DFT results

When Al2O3 (phase not stated) is measured, the electron affinity is 1.92 eV. Within DFT-LDA, the (100) facet of θ-Al2O3 (film 17.4 angstroms in thickness) is found to have an E_vac − E_CBM of 3.0 eV.

Within rev-vdW-DF2, an ultrathin sheet of AgPb4O4Cl [P4/n] (1-layer slab) is found to have a formation enthalpy of -1.0 eV atom⁻¹.

Within r²SCAN, γ-TiAl [P4/mmm] is found to have a mean density of states in a window of roughly ±0.4 eV centred on EF of 0.794 states/eV per atom.

In experiments on CuRh2S4 (Fd-3m), a = 9.791 Å (diffraction) and the density is 5.48 g/cm³ (cuprorhodisite). thiospinel CuRh2S4 was studied in GGA-PBE, where its unit-cell parameter a equals 9.870 angstrom, its mass density equals 5.494 g cm⁻³, its mean NN distance equals 2.322 angstrom and its mean separation ⟨d⟩ between copper and its 4 closest neighbors equals 2.300 angstrom.